DFT results

Task: estimate the PET-OMat-S (machine-learned potential) result for Mn7FeB8 (space group Cm, #8).
Answer: cell volume per atom 8.3 Å3/atom

Task: estimate the GGA-PBEsol result for CsLiTeBr4Cl2 (space group C2, #5).
Answer: cell volume per atom 35.7 Å3/atom

Task: estimate the GGA-PBEsol result for BaCu2Al (space group Pmmn, #59).
Answer: cell volume per atom 22.4 Å3/atom

Task: estimate the MACE-MPA-0 (machine-learned potential) result for LiMgLa2Rh2Si4 (space group C222, #21).
Answer: cell volume per atom 18.5 Å3/atom

Task: estimate the GGA-PBEsol result for Ba2Cu2Cd2S5 (space group C2/m, #12).
Answer: cell volume per atom 22.1 Å3/atom

Q: What does GGA-PBEsol give for TiZr2Ga2 (space group P4/mbm, #127)?
A: The cell volume per atom is 18.4 Å3/atom.

Task: estimate the rev-vdW-DF2 result for AuAsSe (space group Pca21, #29).
Answer: cell volume per atom 23.3 Å3/atom

Task: estimate the r²SCAN result for PbCdOCl2 (space group P21/c).
Answer: cell volume per atom 23.0 Å3/atom

Q: What does PET-OMAD-S (machine-learned potential) give for Ti2WAl9 (space group Fmmm, #69)?
A: The cell volume per atom is 15.2 Å3/atom.

Experiment gives InAs (F-43m) a volume of 27.79 Å³/atom (diffraction).
Q: What does GGA-PBEsol give for B1 InAs?
A: The cell volume per atom is 22.5 Å3/atom.

Q: What does GGA-PBEsol give for ScTi2Ru3 (space group P4/mmm)?
A: The cell volume per atom is 14.7 Å3/atom.

Task: estimate the HSE result for Cs3IrH6 (space group Fm-3m).
Answer: cell volume per atom 19.0 Å3/atom